Simulation summary

According to DFT (r2SCAN), NiFe (R-3m) has a DOS within ~0.4 eV of E<sub>F</sub> of 1.013 states/eV per atom and a maximum local spin moment of 2.447 μ_B. In experiments on Fe0.5Ni0.5 (alloy, Fm-3m), the ordered moment is 2.6 μB (for Fe, neutron diffraction and magnetometry). At the WC level, PtNi3Ge4 (Pmc21) (+4.5% uniaxial strain along [100], other dimensions held) shows a DOS within ~0.4 eV of E<sub>F</sub> of 0.340 states/eV per atom and a uniaxial stress (+ tensile, − compressive) of 7.853 GPa. At the DFT (r2SCAN) level, Hf<sub>3</sub>Zr<sub>3</sub>Al<sub>6</sub>C<sub>10</sub> (P3m1) (at 10 GPa) shows a DOS within ~0.4 eV of E<sub>F</sub> of 0.079 states/eV per atom. According to LAK, GeSi<sub>8</sub>C<sub>3</sub> (Cm) (+2% uniaxial strain along [001]) has a DOS within ~0.4 eV of E<sub>F</sub> of 0.102 states/eV per atom. According to DFT (PBEsol), HfTaMoC<sub>3</sub> (P-3m1) (-0.75% uniaxial strain along [11-20]) has a DOS within ~0.4 eV of E<sub>F</sub> of 0.345 states/eV per atom, an energy relative to the unstrained structure of 1.062 meV per atom and a uniaxial stress (+ tensile, − compressive) of -3.565 GPa. At the DFT (PBEsol) level, Ni<sub>7</sub>Sn<sub>4</sub> (P-6m2) shows a DOS within ~0.4 eV of E<sub>F</sub> of 0.591 states/eV per atom. According to DFT-LDA, AuInBr<sub>4</sub> (R-3m) has a DOS within ~0.4 eV of E<sub>F</sub> of 0.912 states/eV per atom. At the DFT (PBEsol) level, Ta<sub>3</sub>WC<sub>4</sub> (C2/c) shows a DOS within ~0.4 eV of E<sub>F</sub> of 0.317 states/eV per atom. According to DFT (PBEsol), ordered Ta<sub>1.5</sub>Nb<sub>0.5</sub>S<sub>5</sub> (P4mm) (at 4 GPa) has a DOS within ~0.4 eV of E<sub>F</sub> of 0.417 states/eV per atom. At the DFT (PBEsol) level, ScMn<sub>6</sub>Ge<sub>6</sub> (P6/mmm) shows a DOS within ~0.4 eV of E<sub>F</sub> of 0.561 states/eV per atom, a spin polarization ratio near the Fermi energy of 8.58 % and a maximum local spin moment of 2.043 μ_B. Experimentally, it has an ordered moment of 2.12 μB (for Mn, 1.5 K, neutron powder diffraction). According to DFT (PBEsol), Ti8C5 (R-3m) (at 8 GPa) has a DOS within ~0.4 eV of E<sub>F</sub> of 0.487 states/eV per atom. According to DFT (PBE), Fe<sub>7</sub>Co<sub>4</sub>Ni<sub>3</sub> (P4/mmm) (at 16 GPa) has a DOS within ~0.4 eV of E<sub>F</sub> of 1.052 states/eV per atom, a spin polarization ratio near the Fermi energy of -65.09 % and a maximum local spin moment of 2.613 μ_B. At the DFT (PBE) level, InB<sub>5</sub>N<sub>6</sub> (P3m1) shows a DOS within ~0.4 eV of E<sub>F</sub> of 0.128 states/eV per atom. According to LAK, KRe<sub>2</sub>S<sub>6</sub> (Fd-3m) (at 8 GPa) has a DOS within ~0.4 eV of E<sub>F</sub> of 0.740 states/eV per atom. According to PBE+D3(BJ), RePt<sub>3</sub>S<sub>6</sub>Se<sub>2</sub> (P2/m) has a DOS within ~0.4 eV of E<sub>F</sub> of 0.387 states/eV per atom, a spin polarization ratio near the Fermi energy of -1.21 % and a maximum local spin moment of 1.244 μ_B. According to DFT (r2SCAN), MnFe<sub>2</sub>Pt<sub>4</sub>Ni<sub>5</sub> (P4mm) (+3% uniaxial strain along [001]) has a DOS within ~0.4 eV of E<sub>F</sub> of 0.554 states/eV per atom, a spin polarization ratio near the Fermi energy of -39.50 % and a maximum local spin moment of 3.814 μ_B. At the DFT (PBE) level, NaLaAg<sub>10</sub> (P6/mmm) shows a DOS within ~0.4 eV of E<sub>F</sub> of 0.406 states/eV per atom. According to DFT (PBE), HfZrRuN<sub>3</sub> (P2<sub>1</sub>/m) (on the lattice of HfZrNbN3) (remark: doubtful) has a DOS within ~0.4 eV of E<sub>F</sub> of 0.371 states/eV per atom. At the DFT (PBE) level, Ni2Zn3Si (Fd-3m) (remark: doubtful) shows a DOS within ~0.4 eV of E<sub>F</sub> of 0.317 states/eV per atom. At the WC level, Mo5S4Se6 (P-3m1) shows a DOS within ~0.4 eV of E<sub>F</sub> of 0.433 states/eV per atom. At the PBE+D3(BJ) level, ordered Hf<sub>0.2</sub>Ti<sub>0.8</sub>Se<sub>2</sub> (P-3m1) shows a DOS within ~0.4 eV of E<sub>F</sub> of 0.297 states/eV per atom. According to DFT (PBE), YCr<sub>6</sub>Ge<sub>6</sub> (P6/mmm) (+1% uniaxial strain along [0001], other dimensions held) has a DOS within ~0.4 eV of E<sub>F</sub> of 0.789 states/eV per atom. According to GFN1-xTB (tight binding), TaWMo2Se8 (P3m1) (+2% biaxial strain in the (0001) plane) has a DOS within ~0.4 eV of E<sub>F</sub> of 0.283 states/eV per atom, an energy relative to the unstrained structure of 8.068 meV per atom and an average in-plane stress (tensile positive) of 3.200 GPa. At the DFT (PBEsol) level, Pt<sub>7</sub>PdGeSi<sub>7</sub> (Pm) (+3% biaxial strain in the (001) plane) shows a DOS within ~0.4 eV of E<sub>F</sub> of 0.255 states/eV per atom, an energy relative to the unstrained structure of 21.16 meV per atom and an average in-plane stress (tensile positive) of 7.077 GPa. At the r²SCAN+rVV10 level, ordered W<sub>5</sub>Ge<sub>0.5</sub>Si<sub>2.5</sub> (Fmm2) shows a DOS within ~0.4 eV of E<sub>F</sub> of 0.523 states/eV per atom. At the DFT (PBE) level, HgCr2S4 (Fd-3m) (+1.5% uniaxial strain along [001], other dimensions held) shows a DOS within ~0.4 eV of E<sub>F</sub> of 0.047 states/eV per atom, a spin polarization ratio near the Fermi energy of 42.29 % and a maximum local spin moment of 3.041 μ_B. When unstrained HgCr2S4 (Fd-3m) is measured, the ordered moment is 2.71 μB (for Cr, 4.2 K). According to DFT (r2SCAN), Cu<sub>2</sub>Cd<sub>5</sub> (P6<sub>3</sub>/mmc) (+0.75% uniaxial strain along [0001]) has a DOS within ~0.4 eV of E<sub>F</sub> of 0.245 states/eV per atom. At the DFT (r2SCAN) level, Mn5Si3 (P63/mcm) (+1% uniaxial strain along [11-20]) shows a DOS within ~0.4 eV of E<sub>F</sub> of 0.949 states/eV per atom. According to DFT (r2SCAN), Fe2SnSi (P-6m2) (at 6 GPa) has a DOS within ~0.4 eV of E<sub>F</sub> of 0.590 states/eV per atom, a spin polarization ratio near the Fermi energy of -20.39 % and a maximum local spin moment of 1.944 μ_B. According to DFT (PBEsol), Pt<sub>2</sub>RhCu<sub>9</sub> (P4/mmm) has a DOS within ~0.4 eV of E<sub>F</sub> of 0.556 states/eV per atom. At the DFT (r2SCAN) level, RuCo6 (Cmcm) shows a DOS within ~0.4 eV of E<sub>F</sub> of 0.935 states/eV per atom, a spin polarization ratio near the Fermi energy of -51.31 % and a maximum local spin moment of 1.943 μ_B. At the DFT (r2SCAN) level, PtHf (P4/mmm) shows a DOS within ~0.4 eV of E<sub>F</sub> of 0.820 states/eV per atom.